Simulation summary

PbNi₂F₆ in P-31m, trigonal was studied in WC, where its calculated band gap E_g equals 1.3 eV.

Within r2SCAN, PbMgSe₂ in C2/m, monoclinic is found to have a volume of 25 Å^3/atom.

Within HSE06, ScInGa₂Se₆ in Imm2, orthorhombic is found to have an E_form of -0.8 eV per atom.

Ca2PbCl6 in P-31m (P-31m order with 67% unlike pairs) was studied in rev-vdW-DF2, where its volume equals 29 Å^3/atom.

Within PBEsol, antiperovskite Ca₃SnO (uniaxial strain ε = +0.75% along [111]) is found to have an energy difference ΔE with respect to the unstrained lattice of 0.426 meV atom⁻¹ and a longitudinal stress in uniaxial tension (+) or compression (−) of 0.924 GPa.

Within WC, LuVPO in Pmma, orthorhombic is found to have a total magnetic moment per atom of 0.0 μB/atom.

Ru₄CuGa₅ in P4/mmm, tetragonal was studied in PET-MAD-S 1.6 (machine-learned potential) (remark: without LO-TO splitting), where its highest phonon wavenumber at q = 0 (without LO–TO splitting) equals 235 cm^-1.

Within MACE-MPA-0 (machine-learned potential), Ga4Al2N3AsP2 in R3 (+0.8% biaxial strain in the (0001) plane) is found to have an energy difference ΔE with respect to the unstrained lattice of 0.926 meV atom⁻¹ and an average in-plane stress (tensile positive) of 1.183 GPa.

TaWMoS6 in Cm (+1% biaxial strain in the (001) plane) was studied in r2SCAN+D3(BJ), where its calculated band gap E_g equals 0.0 eV.

FeI₃ in P6₃/mcm, hexagonal (using the RuI₃ cell parameters) was studied in rMS-RPBEl, where its spin polarization around the Fermi energy equals 27.89 % and its highest spin magnetic moment among all atomic sites equals 3.606 μ_B.

Within BLYP, Mg3La3RuPd2 in P-62m (remark: doubtful: it includes the strain energy of another functional's geometry) is found to have an E_form of -0.6 eV per atom.

Experiment gives unstrained Ca2NiN2 (I4/mmm) a volume of 15.56 Å³/atom (297 K, diffraction). Within r2SCAN, Ca₂NiN₂ in C2/m, monoclinic (uniaxial strain ε = -0.5% along [010]) is found to have a volume of 15 Å^3/atom.

Within vdW-DF2, BaBe₂ZnB₂O₆F₂ in P-3, trigonal (at a pressure of 8 GPa) is found to have a calculated min. direct gap of 6.035 eV.

Within MACE-MPA-0 (machine-learned potential), MgHg₂ZnSe₄ in Aem2, orthorhombic is found to have a volume of 28 Å^3/atom.

SrLi2Ag in Cmcm was studied in PBEsol, where its volume equals 25 Å^3/atom.

Within LDA, CS₂ in P4₂/mnm, tetragonal (at a pressure of 1.5 GPa) is found to have a volume of 20 Å^3/atom.

Experiment gives unstrained TiGe2 (Fddd) a band gap of 0 eV (metallic, no gap). Within HSE06, TiSi2-type TiGe₂ (uniaxial strain ε = +3% along [100]) is found to have a calculated band gap E_g of 0.0 eV.

K2FeFCl4 in P4/mmm was studied in r2SCAN (remark: not the ground state), where its E_form equals -1.9 eV per atom.

Ca₂SnO₄ in I4/mmm, tetragonal (at a pressure of 16 GPa) was studied in r2SCAN, where its Hill-averaged shear modulus G_H equals 91.21 GPa, its E_Hill equals 238.2 GPa, its elastic stiffness constant C12 equals 86.58 GPa, its elastic stiffness constant C13 equals 129.3 GPa and its elastic stiffness constant C33 equals 374.7 GPa.

NbWB₂ in Amm2, orthorhombic was studied in SCAN (remark: doubtful: it includes the strain energy of another functional's geometry), where its E_form equals -0.5 eV per atom.

YPt₂Si in P6₃/mmc, hexagonal was studied in r2SCAN, where its calculated band gap E_g equals 0.0 eV.

Within r2SCAN, BaLuFe2O5 in P4/mmm (remark: doubtful) is found to have a volume of 13 Å^3/atom.

Cd₄Zn₄Se₇Te in P3m1, trigonal was studied in HSE06, where its volume equals 27 Å^3/atom.

Within PBEsol, CrPb₂ in P6₂22, hexagonal is found to have a calculated band gap E_g of 0.0 eV.